We ran DFT-PBE on CuPt-ordered In₀.₅Ga₀.₅Sb (+2.4% (0001) biaxial strain) (remark: without LO-TO splitting) and found that its top optical phonon is 189 cm-1.
When LiGa2 (P6/mmm) is calculated with DFT-PBEsol (remark: without LO-TO splitting), the top optical phonon is 264 cm-1.
When ferroelectric sodium nitrite (uniaxial [010] strain of +2%) is calculated with DFT-PBE (remark: without LO-TO splitting), the top optical phonon is 1314 cm-1. When unstrained NaNO2 (Imm2) is measured, the highest zone-centre phonon is 1327 cm⁻¹ (powder, Raman).
We ran DFT-PBE on Ag₃NbS₄ (P-43m) (remark: without LO-TO splitting) and found that its top optical phonon is 378 cm-1.
We ran MACE-MPA-0 (machine-learned potential) on SnSiO4 (P-3m1) (remark: without LO-TO splitting) and found that its top optical phonon is 1087 cm-1.
When ordered Cd₀.₅Zn₀.₅Te (P-4m2) (+1.2% (110) biaxial strain) is calculated with bond-order (force field) (remark: without LO-TO splitting), the top optical phonon is 233 cm-1.
When SiGeO4 (I41md) (+2% uniaxial strain along [001]) is calculated with DFT-PBEsol (remark: without LO-TO splitting), the top optical phonon is 873 cm-1.
We ran DFT-PBEsol on MgO (Fm-3m) (+0.8% biaxial strain in the (001) plane) (remark: without LO-TO splitting) and found that its top optical phonon is 411 cm-1. In experiments on unstrained MgO (rocksalt, Fm-3m), the highest zone-centre phonon is 396.5 cm⁻¹ (single crystal, 295 K, infrared reflectance).
When In₃Al₃P₅As (Pmm2) is calculated with MACE-MPA-0 (machine-learned potential) (remark: without LO-TO splitting), the top optical phonon is 419 cm-1.
We ran PET-MAD-S 1.6+D3(BJ) (machine-learned potential) on Li₂CuSb (F-43m) (-1% (001) biaxial strain) (remark: without LO-TO splitting) and found that its top optical phonon is 373 cm-1.
We ran PET-MAD-S 1.6 (machine-learned potential) on rhenium (P6₃/mmc) (uniaxial [0001] strain of +3%) (remark: without LO-TO splitting) and found that its top optical phonon is 143 cm-1.
We ran DFT-r2SCAN on antifluorite magnesium silicide (remark: without LO-TO splitting) and found that its top optical phonon is 286 cm-1. Experiment gives it a highest zone-centre phonon of 266.9 cm⁻¹ (300 K, infrared-active TO mode).
We ran Stillinger-Weber (force field) on ordered CdS₀.₂₅Se₀.₅Te₀.₂₅ (P3m1) (-1% (0001) biaxial strain) (remark: without LO-TO splitting) and found that its top optical phonon is 356 cm-1.
When HfSiO4 (Cmmm) (on the lattice of HfGeO4) is calculated with DFT (LDA) (remark: without LO-TO splitting), the top optical phonon is 781 cm-1. In the lab, unstrained HfSiO4 (I41/amd) shows a highest zone-centre phonon of 1022 cm⁻¹ (powder, Raman spectroscopy).
We ran Tersoff (force field) on ordered Ge₀.₂₅Si₀.₇₅ (C2) (-1.5% (001) biaxial strain) (remark: without LO-TO splitting) and found that its top optical phonon is 580 cm-1. Measurements on Ge0.25Si0.75 (diamond-type random alloy, Fd-3m) find a highest zone-centre phonon of 502 cm⁻¹ (film, 300 K, Raman scattering).
When TaFe2Al (Fm-3m) (on the lattice of CrFe2Al) is calculated with DFT-PBEsol (remark: without LO-TO splitting), the top optical phonon is 424 cm-1.
We ran SevenNet-l3i5 (machine-learned potential) on 2H-indium arsenide (-1.2% (11-20) biaxial strain) (remark: without LO-TO splitting) and found that its top optical phonon is 204 cm-1. Measurements on InAs (P63mc) find a highest zone-centre phonon of 217.2 cm⁻¹ (nanostructure, 78 K, Raman scattering).
When RuNbN₂ (P4/mmm) (at a pressure of 9 GPa) is calculated with PET-MAD-S 1.6 (machine-learned potential) (remark: without LO-TO splitting), the top optical phonon is 450 cm-1.
When Au₄InAgSn₆ (P3m1) is calculated with PET-OMat-S (machine-learned potential) (remark: without LO-TO splitting), the top optical phonon is 152 cm-1.
When BaCa₂Sb₂ (P-3m1) is calculated with DFT (LDA) (remark: without LO-TO splitting), the top optical phonon is 188 cm-1.
When a 2D sheet of magnesium chloride is calculated with PET-OMat-S+D3(BJ) (machine-learned potential) (remark: without LO-TO splitting), the top optical phonon is 387 cm-1.
We ran DFT-r2SCAN on ordered Sc₀.₇₅Al₀.₂₅N (I4/mmm) (+1% (001) biaxial strain) (remark: without LO-TO splitting) and found that its top optical phonon is 629 cm-1.
When NiFe (Pm-3m) is calculated with DFT-PBE (remark: without LO-TO splitting), the top optical phonon is 208 cm-1.
We ran PET-OMAD-S (machine-learned potential) on ordered In₀.₂₅Ga₀.₇₅Sb (P-43m) (remark: without LO-TO splitting) and found that its top optical phonon is 207 cm-1.
When ZnHgI4 (P-4m2) (+2.4% biaxial strain in the (001) plane, other dimensions held) is calculated with PET-OMat-S+D3(BJ) (machine-learned potential) (remark: without LO-TO splitting), the top optical phonon is 187 cm-1.
When magnesium metasilicate (R3c) (-2.4% uniaxial deformation along [1-100], cell otherwise fixed) is calculated with DFT-PBEsol (remark: without LO-TO splitting), the top optical phonon is 859 cm-1. Measurements on unstrained MgSiO3 (R-3) find a highest zone-centre phonon of 802 cm⁻¹ (powder, 293 K, Raman spectroscopy).
We ran PET-OMAD-S (machine-learned potential) on a 2D sheet of ordered SbTa₀.₅Nb₀.₅S₄ (+1% equibiaxial in-plane strain) (remark: without LO-TO splitting) and found that its top optical phonon is 338 cm-1.
We ran PBE+D3(BJ) on orthorhombic SiS2 (Ibam) (remark: without LO-TO splitting) and found that its top optical phonon is 612 cm-1. When it is measured, the highest zone-centre phonon is 630 cm⁻¹ (bulk chain structure of edge-sharing tetrahedra, Raman).
We ran PET-OMat-S (machine-learned potential) on ordered GaP₀.₆As₀.₄ (R3m) (remark: without LO-TO splitting) and found that its top optical phonon is 363 cm-1.
When YLuAl₂O₆ (P-3m1) is calculated with DFT-PBE (remark: without LO-TO splitting), the top optical phonon is 818 cm-1.
When a sheet of WMoS4 (+1.6% uniaxial strain along a shortest lattice vector) is calculated with PET-OMat-S+D3(BJ) (machine-learned potential) (remark: without LO-TO splitting), the top optical phonon is 452 cm-1.
We ran DFT (LDA) on ordered SnS₀.₅Se₀.₅ (P4/mmm) (remark: without LO-TO splitting) and found that its top optical phonon is 97 cm-1.